HISS gives Na2BeS2 (Ibam) a calculated bandgap of 5.2 eV.

HSE predicts that AlN (F-43m) (+1.5% uniaxial strain along [111]) has a calculated bandgap of 4.6 eV. In experiments on unstrained AlN (zincblende, F-43m), the band gap is 5.4 eV (0 K).

LDA predicts that CuAu-type copper thiogallate has a calculated bandgap of 0.6 eV. Experimentally, CuGaS2 (chalcopyrite, I-42d) has a band gap of 2.48 eV (polycrystal, 300 K, direct, photoacoustic spectroscopy).

GW (G0W0@r2SCAN) predicts that ordered Ag2ZnSiSe1.5S2.5 (P1) (+3% uniaxial strain along [100]) has a calculated bandgap of 2.4 eV.

r²SCAN gives Ti5NbC2N4 (Amm2) a calculated bandgap of 0.0 eV.

DD-r2SCANH gives SrGe2Br6 (C2/m) a calculated bandgap of 4.0 eV.

HSE predicts that AlB3N3Sb (R3m) has a calculated bandgap of 0.0 eV.

HSE gives Ga4AlBN2As4 (Cm) a calculated bandgap of 0.0 eV.

rVV10 predicts that AsOF (P-1) (at 8 GPa) has a calculated bandgap of 3.5 eV.

r²SCAN predicts that ordered Sn2Te2Se0.5S0.5 (P2/m) has a calculated bandgap of 0.0 eV.

PBEsol+D3(BJ) gives NaLi2Se9 (Imm2) a calculated bandgap of 0.0 eV.

DD-r2SCANH predicts that RbScSe2 (R-3m) has a calculated bandgap of 2.9 eV.

HSEsol predicts that ordered Ge0.625Si0.375 (Cm) has a calculated bandgap of 1.0 eV.

HSE predicts that manganese disulphide (R-3m) (+2.4% biaxial strain in the (0001) plane) has a calculated bandgap of 0.4 eV. Measurements on unstrained MnS2 (Pa-3) find a band gap of 2.0 eV (approximate value quoted from Zhou et al.).

HSE gives AgInGeTe4 (I-4) a calculated bandgap of 1.2 eV.

HSE gives InAl5As3Sb3 (P3m1) (-1.5% biaxial strain in the (11-20) plane) a calculated bandgap of 1.0 eV.